Simulation summary

Q: What does r²SCAN give for rhombohedral Mg2ZnIrO6 (R3, no. 146)?
A: The elastic constant (C11) is 259 GPa, the elastic constant (C12) is 116 GPa, the elastic constant (C13) is 89.4 GPa, the elastic constant (C33) is 226 GPa, the elastic constant (C44) is 45.8 GPa and the elastic constant (C14) is 23.6 GPa.

Q: What does r2SCAN+rVV10 give for monoclinic (C12H10O4N2)Cl2 (C2, no. 5)?
A: The bulk modulus is 19 GPa.

Task: estimate the r²SCAN result for rhombohedral MgScSe2 (R-3m, no. 166).
Answer: reflectance (450 nm) 19 %, reflectance (550 nm) 13 %, reflectance (633 nm) 10 % and reflectance (650 nm) 11 %

Q: What does r2SCAN+rVV10 give for rhombohedral Cs6CaCl8 (R-3, no. 148)?
A: The electron effective mass is 0.52 m_e.

Task: estimate the HSE result for monoclinic Li4NiSbO6 (C2, no. 5).
Answer: sizes of the largest moments within atomic spheres (Ni) 0.88 μB

Task: estimate the r²SCAN result for CaAg2GeSi (I4mm).
Answer: shear modulus 38.7 GPa, Young's modulus 99.8 GPa, Poisson ratio 0.29, density 6.01 g/cm³, hydrostatic bulk modulus 78.5 GPa and universal anisotropy index 0.17

Task: estimate the r²SCAN result for SrMg4Cu (Pmma).
Answer: electrons per atom (filled shells, Cu 3d) 9.9 and band centre from the Fermi level (filled shells, Cu 3d) -3.16 eV

When CuGaO2 (R-3m) is measured, the density is 6.034 g/cm³ (X-ray). When CuGaO2 (delafossite, R-3m) is measured, the bulk modulus is 202 GPa (powder).
Task: estimate the r²SCAN result for 2H-CuGaO2 (P6_3/mmc, no. 194).
Answer: shear modulus 66.7 GPa, Young's modulus 177 GPa, Poisson ratio 0.33, density 6.30 g/cm³, hydrostatic bulk modulus 166 GPa and universal anisotropy index 2.3

Task: estimate the r2SCAN+rVV10 result for monoclinic LaPS4 (P2_1/m, no. 11).
Answer: shear modulus 10.7 GPa, Young's modulus 27.9 GPa, Poisson ratio 0.30, density 3.29 g/cm³, hydrostatic bulk modulus 18.4 GPa and universal anisotropy index 2.6

Task: estimate the r2SCAN+rVV10 result for C2H5N4O3PZn (C2/c).
Answer: gap slope with pressure -202 meV/GPa, calculated gap slope with log volume 3.22 eV, calculated least direct gap slope with log volume 3.21 eV and hydrostatic bulk modulus 15.9 GPa

Task: estimate the r²SCAN result for orthorhombic Ni4PtCu (Cmmm, no. 65).
Answer: site moments (Pt) 0.22 μB and site moments (Cu) 0.03 μB

Q: What does r2SCAN+rVV10 give for RbAcSn2Br8 (P-1)?
A: The energy above hull is 109 meV/atom, the cohesive energy is 3.42 eV/atom, the density is 4.32 g/cm³ and the formation energy with spin-orbit coupling is -1.455 eV/atom.

Task: estimate the r2SCAN+U+rVV10 result for monoclinic CsAgVBr6 (C2, no. 5).
Answer: mean Bader charge (Cs) 0.87 e, mean Bader charge (Ag) 0.67 e, mean Bader charge (V) 1.64 e and mean Bader charge (Br) -0.53 e

Task: estimate the r2SCAN+rVV10 result for monoclinic Rb2Li2NpSe4 (C2/m, no. 12).
Answer: electrons per atom (filled shells, Rb 4p) 6.0, band centre from the valence band top (filled shells, Rb 4p) -10.55 eV, electrons per atom (filled shells, Np 6d) 2.3, electrons per atom (filled shells, Np 5f) 3.9, band centre from the valence band top (filled shells, Np 5f) -0.66 eV and electrons per atom (filled shells, Se 4p) 4.9

Task: estimate the r²SCAN result for YNiGa3Al (Cmcm).
Answer: field gradient Vzz (Al) -3.57 ×10²¹ V/m², field gradient's asymmetry (Al) 0.17, quadrupole coupling size (Al) 12.7 MHz and highest NQR line (Al) 3.78 MHz

Task: estimate the r²SCAN result for La2Cu3Ga2 (C2/m).
Answer: colour CIELAB (L*) 78, colour CIELAB (a*) 1, colour CIELAB (b*) 4 and colour CIELAB (C*) 4